compound, space group, system, functional, result, experimental value
Cd8Cu3Pt, "Pm-3m, no. 221", -, DFT-PBEsol, bulk modulus 77 GPa, -
B2Rh3Y, "P6/mmm, no. 191", -, DFT-PBEsol, resistivity at 300 K 27.0 μΩ cm, -
CaLa2Se3, "P-3m1, no. 164", at the lattice parameters of BaLa2Se3, DFT (r2SCAN), resistivity from phonons at 300 K (in the basal plane) 57.75 μΩ cm; resistivity from phonons at 300 K (along c) 786.6 μΩ cm; electron-phonon coupling constant λ 0.388; electrons' mean free path at 300 K 4.417 nm, -
AsHg2PSr2, "P-6m2, no. 187", -, DFT (r2SCAN), density of states within about 0.2 eV of the Fermi level 0.423 states/eV per atom, -
HfZr3C2N2, Pmmm, -, DFT-PBEsol, lowest optical phonon at the zone centre (negative if imaginary) 143.1 cm⁻¹; electron-phonon coupling constant λ 0.434; electrons' mean free path at 300 K 9.544 nm, -
O2Si, "C222_1, no. 20", [100]–[010] shear strain: +1.2%, DFT-PBEsol, static permittivity 4.0, "unstrained O2Si (amorphous, fused quartz): static permittivity 3.9 (at 1 MHz)"
VPtGe, P21/m, +4.5% biaxial strain in the (100) plane, DFT (r2SCAN), longest distance from V to its first shell of neighbours 3.001 Å; strain normal to the (100) plane -5.114 %, -
scheelite-type GeHfO4, -, -, r2SCAN+D3(BJ)-ATM, volume 10.3 Å³ per atom, volume 10.34 Å³/atom (diffraction)
CsClF6, R-3m, +1% uniaxial strain along [11-20], SCAN+rVV10, "energy relative to the unstrained cell -0.041 meV/atom; uniaxial stress, positive in tension 0.148 GPa", -
BCaCu, "P-6m2, no. 187", -, DFT-PBEsol, "density of states within about 0.2 eV of the Fermi level 0.719 states/eV per atom; Drude plasma energy (mean over directions) 6.262 eV; Drude plasma energy (in the basal plane) 7.332 eV; Drude plasma energy (along c) 3.184 eV; resistivity times mean free path, ρλ (mean over directions) 8.083 10⁻¹⁶ Ω m²; resistivity times mean free path, ρλ (in the basal plane) 6.424 10⁻¹⁶ Ω m²", -
beta-SiZr, -, +3% isotropic strain within the (010) plane, DFT (r2SCAN), calculated band gap 0.00 eV, "unstrained SiZr (B27, Pnma): band gap 0 eV (metallic, no gap)"
Rb2SrIn, P4/mmm, -, hybrid DFT (HSE06), bulk modulus 6 GPa, -
Al2IrRh, "Cmme, no. 67", -, DFT-PBEsol, density of states within about 0.2 eV of the Fermi level 0.496 states/eV per atom; shear modulus (Hill average) 74.16 GPa; Young's modulus (Hill average) 199.1 GPa; Poisson's ratio (Hill average) 0.342; longitudinal speed of sound in a polycrystal 5.421 km/s; transverse speed of sound in a polycrystal 2.654 km/s, -
HfMoSn, "I4/mmm, no. 139", -, DFT (r2SCAN), density 10.74 g/cm³; mean distance to the nearest neighbour 2.892 Å; lattice constant a 4.131 Å; lattice constant c 14.25 Å; mean distance from the Mo site to its 12 nearest neighbours 2.925 Å, -
InSnZn4Zr6, "I4/mmm, no. 139", -, DFT-PBEsol, bulk modulus 110 GPa, -
IrNb2Pd, "P4/mmm, no. 123", -, N12, energy of formation -0.43 eV per atom, -